Task: estimate the rigid-ion Morse (force field) result for baddeleyite (ZrO2) (uniaxial [100] strain of +2.4%).
Answer: atomic volume 12.0 Å3/atom
Measurements on unstrained ZrO2 (P21/c) find a volume of 11.74 Å³/atom (diffraction).

Task: estimate the PBE+D3(BJ) result for WMoS4 [C2/m].
Answer: a-axis lattice constant 24.84 Å, b 3.153 Å, c-axis lattice parameter 5.461 Å, mass per unit volume 6.498 g/cm^3, average nearest-neighbour interatomic distance 2.402 Å and β (conventional cell) 102.7 °

Q: What does LDA give for Sr2ZrRuO6 [P4/mmm] (remark: doubtful: it includes the strain energy of another functional's geometry)?
A: The formation enthalpy is -2.98 eV per atom.

Task: estimate the r2SCAN result for layered LiCoO2.
Answer: lowest Γ-point phonon frequency excluding acoustic modes (imaginary reported as negative) 248.1 cm-1, ε∞ (isotropic average) 6.034 and n∞ (orientational average) 2.457

Task: estimate the PBEsol result for CoNiZnSn [P4mm] (biaxially strained by +2.4% in the (001) plane, cell otherwise fixed).
Answer: density of states within about 0.2 eV of the Fermi energy 0.612 states/eV per atom, spin polarisation in the vicinity of the Fermi level 7.01 % and highest spin moment of any atom 0.731 μ_B

Task: estimate the PBE result for RuCoSnAl [P4mm] ((001) plane strained biaxially by +1%).
Answer: a-axis lattice constant 3.131 Å, c-axis lattice parameter 5.960 Å, mass per unit volume 8.688 g/cm^3, average nearest-neighbour interatomic distance 2.640 Å, min. Ru–1NN distance 2.629 Å and longest Ru bond length in the first coordination shell 3.131 Å

Q: What does PET-OMAD-S (machine-learned potential) give for Ti2NbTa2C5 [R3m] (uniaxial [0001] strain of -1.5%)?
A: The atomic volume is 10.5 Å3/atom.

Q: What does PBEsol give for HT-clinoenstatite MgSiO3 (uniaxial [010] strain of -1%)?
A: The a-axis lattice constant is 10.12 Å, the b is 8.641 Å, the c-axis lattice parameter is 5.334 Å, the mass per unit volume is 3.094 g/cm^3, the average nearest-neighbour interatomic distance is 1.702 Å and the min. Mg–1NN distance is 1.999 Å.
As measured, unstrained MgSiO3 (enstatite, Pbca) has a density of 3190 kg/m³.

Q: What does MS2 give for zinc-blende SiC?
A: The average electron effective mass is 0.29 m_0.
In experiments on it, the electron mass is 0.32 m_e (3C, conductivity).

Task: estimate the PW91 result for SnTiC2 [R-3m] ((0001) plane strained biaxially by -2.4%).
Answer: density of states within about 0.2 eV of the Fermi energy 0.223 states/eV per atom and mean Fermi speed 5.228 10⁵ m/s

Task: estimate the PBEsol result for Rb2PbCdF6 [P4/mmm].
Answer: formation enthalpy -2.41 eV per atom

Q: What does PBEsol give for SrZrO3 [P4/mbm]?
A: The energy per atom referenced to the Pnma structure is 18.72 meV/atom.

Task: estimate the LDA result for a 2D sheet of SnS (both in-plane lattice constants changed by +1.5%).
Answer: IP 4.72 eV

Task: estimate the PBE result for γ-CuI [F-43m].
Answer: atomic volume 28.5 Å3/atom
When it is measured, the volume is 27.74 Å³/atom (diffraction).

Q: What does HSE06@PBE give for rock-salt CsF [Fm-3m] (biaxially strained by +3% in the (001) plane, cell otherwise fixed)?
A: The computed Eg is 7.26 eV.
In the lab, unstrained CsF (NaCl structure, Fm-3m) shows a band gap of 9.8 eV.

Task: estimate the PBEsol result for Ti4Si3Ge [P2/m] (uniaxial [001] strain of -0.8%).
Answer: longest Ge bond length in the first coordination shell 2.963 Å and mean lateral strain ε_lat 0.304 %